vdW-DF-cx run on Cs3Cl2Br (Immm), -3.6% uniaxial strain along [100] finished: volume = 43.2 Å³ per atom
r2SCAN run on NaZn4As3 (P4/mmm) finished: density = 5.102 g/cm³, mean distance to the nearest neighbour = 2.627 Å, lattice constant a = 4.084 Å, lattice constant c = 9.939 Å, mean distance from the Na site to its 20 nearest neighbours = 3.752 Å
PBEsol run on ordered Hf0.125Ti0.875Si (Fmmm) finished: volume = 14.5 Å³ per atom
Stillinger-Weber (force field) run on ordered Cd0.25Zn0.75S0.75Se0.25 (R3m), uniaxial strain ∥ [0001]: -1% finished: energy relative to the unstrained cell = 0.748 meV/atom, uniaxial stress, positive in tension = -1.091 GPa
PBE run on InBPSb (R3m) (remark: doubtful: it includes the strain energy of another functional's geometry) finished: formation energy = -0.03 eV per atom
PBEsol run on PtFe5 (P-3m1) finished: net magnetic moment = 2.21 μB per atom
r2SCAN run on MnFePt3Ni3 (P-4m2), -3% biaxial strain in the (001) plane finished: density of states within about 0.2 eV of the Fermi level = 0.435 states/eV per atom, spin polarisation near the Fermi level = -28.77 %, largest spin moment on one atom = 3.881 μB, energy relative to the unstrained cell = 24.38 meV/atom, mean in-plane stress, positive in tension = -10.54 GPa
PBEsol run on K2Zn6O7 (P42/mnm), (001)-plane biaxial strain: -2.4% finished: calculated band gap = 0.90 eV
EAM (force field) run on Fe2Co3Au3 (P4mm) (remark: doubtful: it relaxed to a cell whose proportions differ from the given one's by over 8%) finished: lowest optical phonon at the zone centre (negative if imaginary) = 83.36 cm⁻¹
r2SCAN run on ordered SnS1.25Te0.75 (Cm) finished: density of states within about 0.4 eV of the Fermi level = 0.204 states/eV per atom
PET-OMAD-S (machine-learned potential) run on ZrTi2FeNi2 (P21/m), (001)-plane biaxial strain: -1% finished: volume = 13.9 Å³ per atom
RPBE run on Ta (tantalum) (Im-3m) finished: volume = 18.6 Å³ per atom [lab value: volume = 18.01 Å³/atom (diffraction)]
PET-OMat-S (machine-learned potential) run on RuCoNi2Si8 (P4/mmm) finished: lowest optical phonon at the zone centre (negative if imaginary) = 145.0 cm⁻¹
WC run on fluorite-type NbH2 (Fm-3m) finished: density of states within about 0.2 eV of the Fermi level = 0.332 states/eV per atom, mean Fermi velocity = 5.434 10⁵ m/s
PBEsol run on ZrSiO4 (P2) finished: volume = 15.7 Å³ per atom [lab value: ZrSiO4 (I41/amd): volume = 10.94 Å³/atom (diffraction)]
PBEsol run on anti-NiAs-type niobium nitride finished: bulk modulus = 332 GPa [lab value: NbN (hexagonal epsilon-NbN, P63/mmc): bulk modulus = 360 GPa (powder, synchrotron XRD in diamond-anvil cell)]
optB88-vdW run on ZrWC2 (P-6m2) finished: density of states within about 0.2 eV of the Fermi level = 0.626 states/eV per atom, mean Fermi velocity = 3.091 10⁵ m/s
LDA run on WAsI (P-6m2) finished: formation energy = 0.22 eV per atom
PET-OMat-S (machine-learned potential) run on MoC (P63mc) finished: volume = 12.0 Å³ per atom
LDA run on ReMoWO9 (P3m1) finished: formation energy = -2.29 eV per atom
r2SCAN run on Bi2FeAlO6 (R3) (remark: not the ground state) finished: net magnetic moment = 0.50 μB per atom
PBE run on W2Ta (Fmmm) finished: formation energy = -0.07 eV per atom
PBE+D3(BJ) run on ordered SbTe0.5Se0.5 (P3m1) finished: density = 6.464 g/cm³, mean distance to the nearest neighbour = 2.945 Å, lattice constant a = 4.190 Å, lattice constant c = 22.82 Å, mean distance from the Sb site to its first shell of neighbours = 2.957 Å
PBEsol run on ordered Ge2.5Si0.5N4 (F-43m) finished: calculated smallest direct gap = 1.909 eV
MACE-MPA-0 (machine-learned potential) run on ScBAs2 (P3m1) (remark: doubtful: it relaxed to a cell whose proportions differ from the given one's by over 8%) finished: lowest optical phonon at the zone centre (negative if imaginary) = 47.32 cm⁻¹
PBE+D3(BJ) run on Hf2S3Se (P3m1) finished: density = 6.601 g/cm³, mean distance to the nearest neighbour = 2.563 Å, lattice constant a = 3.636 Å, mean distance from the Hf site to its 6 nearest neighbours = 2.574 Å
PBE run on CuAuSn (I4/mmm) finished: lattice constant a = 4.169 Å, lattice constant c = 12.96 Å, density = 11.19 g/cm³, mean distance to the nearest neighbour = 2.714 Å, shortest distance from Cu to its first shell of neighbours = 2.682 Å, longest distance from Cu to its first shell of neighbours = 2.948 Å
PBE+D3(BJ) run on ordered MoSe1.25Te0.75 (P3m1), (0001)-plane biaxial strain: +3.6% finished: volume = 22.4 Å³ per atom
PBE run on Cu4TiS4 (I-42m), -4.5% biaxial strain parallel to (001), zero out-of-plane strain finished: calculated band gap = 1.40 eV
r2SCAN run on TiTaCSi (R3m) finished: density of states within about 0.2 eV of the Fermi level = 0.553 states/eV per atom, mean Fermi velocity = 4.676 10⁵ m/s
r2SCAN+D4+SOC run on Hg3P2 (mercury(II) phosphide) (Ia-3) finished: density of states within about 0.4 eV of the Fermi level = 0.107 states/eV per atom
PBEsol run on Cu2NiAl (Fm-3m), external pressure of 6 GPa finished: lowest optical phonon at the zone centre (negative if imaginary) = 188.4 cm⁻¹